Calculated properties

- orthorhombic AlCuRuPt (space group Pmmm), at 9 GPa: CHGNet 0.3.0 (machine-learned potential) volume 13.0 Å³/atom
- monoclinic Ga$_{6}$Al$_{2}$Te$_{3}$Se$_{3}$S$_{2}$ (space group Pm), at 4.5 GPa: r2SCAN+D3(BJ) longest distance from Se to its first shell of neighbours 2.485 Å, change in volume -10.38 %
- rhombohedral Ir$_{3}$Ru$_{4}$ (space group R-3m): PBEsol volume 13.6 Å³/atom
- monoclinic TiCrAgS$_{4}$ (space group P2/m): PBEsol mean distance from the Ti site to its 6 nearest neighbours 2.405 Å
- tetragonal ZnCdO$_{2}$ (space group P-4m2): SevenNet-l3i5 (machine-learned potential) formation energy -1.20 eV/atom
- tetragonal Pb$_{3}$O$_{4}$ (lead(II,IV) oxide) (space group P4$_{2}$/mbc): PBE calculated band gap 1.14 eV [experimental value: band gap 2.14 eV (red lead)]
- tetragonal In$_{2}$CuTe$_{4}$ (space group I-4), -1% biaxial strain in the (100) plane: PBEsol volume 30.5 Å³/atom
- InGa3Al2N6 (space group P3m1): PBEsol electron effective mass 0.20 m_e
- hexagonal MoNb$_{5}$N$_{6}$ (space group P-6m2), -1.6% biaxial strain in the (0001) plane: MACE-MPA-0 (machine-learned potential) energy relative to the unstrained cell 13.82 meV/atom, mean in-plane stress, positive in tension -13.27 GPa
- monoclinic V$_{2}$NbTaO$_{10}$ (space group Pm): PBEsol bulk modulus 143 GPa
- hexagonal ZnS (zinc sulphide) (space group P6$_{3}$mc): LDA calculated band gap 2.31 eV [experimental value: ZnS (zincblende, F-43m): band gap 3.54 eV (300 K, direct)]
- Zr$_{2}$S$_{3}$Se, nanosheet, -0.8% biaxial strain in its plane: r2SCAN mean distance to the nearest neighbour 2.557 Å, height between the outermost atoms 3.254 Å, shortest distance from Se to its first shell of neighbours 2.661 Å, longest distance from Se to its first shell of neighbours 2.741 Å
- cubic PdCo$_{3}$Fe$_{4}$ (space group Im-3m), -1.5% uniaxial strain along [111]: SevenNet-l3i5 (machine-learned potential) volume 12.4 Å³/atom
- trigonal MoWCr$_{2}$N$_{4}$ (space group P3m1), -3% biaxial strain in the (0001) plane: PBEsol density of states within about 0.2 eV of the Fermi level 0.519 states/eV per atom
- orthorhombic Nb$_{2}$C (niobium subcarbide) (space group Pnma), +0.75% biaxial strain in the (001) plane: PBEsol calculated band gap 0.00 eV [experimental value: unstrained NbC0.5 (alloy, orthorhombic): band gap 0 eV (a metal, no gap)]
- MoV3S8 (space group C2/m): TPSS calculated band gap 0.00 eV
- Hg2ZnTe3 (space group C2): LDA (remark: doubtful: it includes the strain energy of another functional's geometry) formation energy -0.10 eV/atom
- orthorhombic ZnBeCd$_{3}$SeTe$_{4}$ (space group C222): PET-OMat-S (machine-learned potential) shear modulus (Hill average) 18.81 GPa, Young's modulus (Hill average) 49.04 GPa, Poisson's ratio (Hill average) 0.304, longitudinal speed of sound in a polycrystal 3.506 km/s, transverse speed of sound in a polycrystal 1.862 km/s, elastic Debye temperature 198.0 K
- monoclinic FeKS$_{2}$O$_{8}$ (space group C2/m): PBE+U volume 14.6 Å³/atom [experimental value: volume 13.74 Å³/atom (diffraction)]
- orthorhombic PbCsI$_{2}$Br (space group Pmmm), started as Pmmm: revPBE+D3 volume 47.5 Å³/atom [experimental value: PbCsI2Br (P21/m): volume 48.16 Å³/atom (295 K, diffraction)]
- Re2Se3Te (space group P3m1): rSCAN magnetic moment 0.09 μB/atom
- orthorhombic Ni$_{3}$PtGe$_{4}$ (space group Pmc2$_{1}$): LDA longest distance from Ge to its first shell of neighbours 2.941 Å
- BaH2Cu3V2O10 (space group C2/m), +2% biaxial strain in the (010) plane, other dimensions held: PBE density of states within about 0.4 eV of the Fermi level 0.431 states/eV per atom, energy relative to the unstrained cell 6.129 meV/atom, mean in-plane stress, positive in tension 3.710 GPa
- tetragonal NiPtFe$_{2}$ (space group P4mm), +1% uniaxial strain along [001]: PBEsol volume 12.2 Å³/atom